{"compound": "ScHf5N4", "space_group": "C2/m", "method": "r2SCAN meta-GGA", "shear modulus [GPa]": 119, "Young's modulus of elasticity [GPa]": 298}
{"compound": "Li4Ta3Mo4Re3N16", "space_group": "Amm2", "method": "DFT (PBEsol)", "bulk modulus K [GPa]": 259}
{"compound": "Fe7AlB6", "space_group": "Amm2", "method": "r2SCAN meta-GGA", "atomic volume [Å^3/atom]": 9}
{"compound": "Hg7In2Se8S2", "space_group": "P-4", "method": "r2SCAN+rVV10", "magnetization M [μB per atom]": 0.0}
{"compound": "CaO", "space_group": "P63/mmc", "system": "(11-20)-oriented surface", "expt.": "CaO (Fm-3m): mean surface energy = 1.31 J/m² (296 K, total surface energy, heat of solution)", "method": "r2SCAN meta-GGA", "specific surface energy [J/m^2]": 0.9}
{"compound": "Ir19Al18Si24", "space_group": "I4/mmm", "method": "r2SCAN meta-GGA", "theoretical E_gap [eV]": 0.0}
{"compound": "CaV2O6", "space_group": "R-3", "method": "r2SCAN meta-GGA", "atomic volume [Å^3/atom]": 14}
{"compound": "ZrTe", "space_group": "P-6m2", "expt.": "volume = 23.63 Å³/atom (diffraction)", "method": "r2SCAN+rVV10", "atomic volume [Å^3/atom]": 24}